Simulation summary

crystal & space group & system & method & remark & result & experimental value \\
\hline
SnPtS$_{4}$ & P$\bar{3}$m1 & at p = 2 GPa & r2SCAN+rVV10 & - & atomic volume 19.8 Å³ per atom & - \\
LaLuCu$_{2}$O$_{2}$Te$_{2}$ & P4mm & - & HSE & - & calculated minimum direct band gap 2.139 eV & - \\
nitrogen & C2/c & at p = 2 GPa & r2SCAN+D3(BJ) & without LO-TO splitting & highest optical phonon frequency at Γ 2500 cm-1 & N2 (Pa-3) at ambient pressure: highest zone-centre phonon = 2328 cm⁻¹ (Raman) \\
InGaSSe & Pm & - & HSE06+D3 & - & mean separation ⟨d⟩ between gallium and its 4 closest neighbors 2.438 Å & - \\
MgCN2 & R-3m & +2% biaxial strain in the (0001) plane, other dimensions held & evGW@r2SCAN & - & calculated minimum direct band gap 7.271 eV & - \\
SnSi$_{6}$C & Pm & (100)-plane biaxial strain: -2.25%, cell clamped out of plane & r²SCAN & without LO-TO splitting & highest optical phonon frequency at Γ 762 cm-1 & - \\
KCdP & P$\bar{6}$m2 & - & PET-OMAD-S (machine-learned potential) & - & frequency of the lowest Γ-point optical mode (negative values denote imaginary frequencies) 88.30 cm-1 & - \\
Ti$_{4}$N & Cmmm & - & LDA & - & density of states N(E) averaged over approximately E$_{F}$ ± 0.2 eV 0.766 states/eV per atom & - \\
Ge3Si3C2 & Pmm2 & at 4.5 GPa & r²SCAN & - & calculated electronic band gap 0.00 eV & - \\
LaScTa2O8 & C2, monoclinic & -1% isotropic strain within the (100) plane & r²SCAN & - & maximum first-shell bond length around scandium 2.554 Å; strain perpendicular to the (100) plane 0.819 % & - \\
Cs2KRbCa4Sb4 & I4mm & -1.5% uniaxial strain along [100] & r2SCANh & - & calculated electronic band gap 2.37 eV & - \\
Hg$_{2}$SeS & P1 & - & SCAN+rVV10 & - & ΔE$_{f}$ -0.21 eV/atom & - \\